We ran DFT-r2SCAN on Cu₂CdSnSSe₃ [Cm] and found that its lowest zone-center optical phonon frequency (negative if imaginary) is 50.27 cm⁻¹.
We ran HSEsol on VW [Amm2] (with the lattice vectors of TiW) and found that its calculated band gap is 0.00 eV.
When Pd₃PtAg₂S₆ [P3̄m1] (external pressure of 4 GPa) is calculated with DFT-HSE06, the lowest zone-center optical phonon frequency (negative if imaginary) is 56.57 cm⁻¹.
We ran DFT-r2SCAN on LuAlB₂O₆ [R3̄] and found that its crystallographic density Dx is 5.583 g/cc, its mean nearest-neighbour distance is 1.519 Å, its lattice constant a is 4.678 Å, its unit-cell parameter c is 15.05 Å and its ⟨dNN⟩ (Al site, 6-fold coordination) is 1.912 Å.
We ran r²SCAN+SOC on ZrAl3-type Pd₃In [I4/mmm] (+1% [001] uniaxial strain) and found that its DOS near EF (about ±0.2 eV) is 0.312 states/eV per atom, its energy difference ΔE with respect to the unstrained lattice is 0.352 meV per atom and its applied uniaxial stress (σ > 0 for tension) is 0.701 GPa.
We ran DFT-r2SCAN on orthorhombic osmium diboride (ε_biax = -2% in the (001) plane) and found that its volume is 8.9 Å³/atom. Experiment gives unstrained OsB2 (Pmmn) a volume of 9.18 Å³/atom (diffraction).
When RhGe₂ [I4/mcm] is calculated with DFT-r2SCAN, the volume is 15.7 Å³/atom.
When K₃Cu₃As₂ [R3̄m] is calculated with DFT-PBEsol (remark: doubtful), the relative permittivity εr (electronic contribution, averaged over directions) is 8.274 and the zero-frequency electronic refractive index (directional average) is 2.877.